DFT results

formula	symmetry	case	method	remark	calculated VBM–CBM gap [eV]	expt.
ferroelectric LiNbO3	-	-	HSE06@PBE	-	5.48	band gap 4.0 eV (approximate value)
CaAl2PbSi	P3m1	(11-20) slab, t_film = 4.3 Å	PBE+D3(BJ)	-	0.75	-
BaSrF4	P4/nmm	(100) slab, t_film = 6.3 Å	PBE	-	5.25	-
AlSb	F-43m	(110) slab, t_film = 17.6 Å	r2SCAN	-	0.95	bulk AlSb (F-43m): band gap 1.6 eV (300 K)
beta-Sn3N4	-	(0001) slab, t_film = 8.7 Å	r2SCAN	-	0.33	bulk Sn3N4 (Fd-3m): band gap 1.6 eV (powder, soft X-ray absorption and emission spectroscopy)
Ag4SeTe	Pc	-	HSE06@PBE	-	0.21	-
LaY2	P-6m2	(11-20) slab, t_film = 7.2 Å	PBEsol	-	0.00	-
LaYO2I2	Imma	-	optB88-vdW	-	3.48	-
IrPtSi2	P2_1/m	-	PBEsol	-	0.00	-
GaAl5PSb5	Pm	-	HSE06@PBE	-	1.04	-
W2SeS3	Cm	-	r2SCAN+rVV10	-	0.97	-
BaSrZrTiO6	Pmm2	-	B3LYP	-	4.22	-
MnCoPdNi	Pmm2	(110) surface, 6.3 Å film	r2SCAN	-	0.00	-
SnGeSc2Te5	Cm	-	HSE06	-	1.02	-
CuAlSe2	Amm2	free-standing 2D crystal, layer count 3	rev-vdW-DF2	-	0.00	bulk CuAlSe2 (I-42d): band gap 2.67 eV (295 K)
Ge	P4_32_12	(001) slab, 7.2-Å-thick slab passivated with hydrogen	PBE	-	1.44	-
BiSbSeTe2	P2/m	free-standing 2D crystal, 1 monolayer	HSE06	-	1.13	-
FeSe	P6_3/mmc	(11-20) slab, t_film = 3.7 Å	PBEsol	-	0.00	-
1T-SnSe2	P-3m1	free-standing 2D crystal, layer count 4	LDA	-	0.42	bulk SnSe2 (CdI2 type, P-3m1): band gap 1.03 eV (single crystal, 77 K, indirect, forbidden transitions, phonon energy ignored, optical absorption edge)
HfTiO4	P21/m	(010) surface, 5.5 Å film	HSEsol	doubtful: the cell's symmetry or starting geometry may have kept it from a lower structure	5.24	HfTiO4 (orthorhombic, Pbcn): optical gap 3.42 eV (film, annealed, indirect allowed transition, XPS Hf:Ti 0.38:0.62, optical absorption)
SrPbCl4	-	(11-20) slab, approximately 8 Å thick, {110} in cubic notation	PBE0@PBE	-	5.52	-
SiHfO4	P4/nbm	(100) slab, t_film = 7.5 Å	r2SCAN	-	4.53	bulk SiHfO4 (amorphous): band gap 6.0 eV
SnS	Pnma	(010) slab, t_film = 4.0 Å	r2SCAN	-	1.47	bulk SnS (Pnma): band gap 1.01 eV (powder, diffuse reflectance spectroscopy)
TaSn2S5Se	Cm	free-standing 2D crystal, 1 monolayer	LDA	-	0.00	-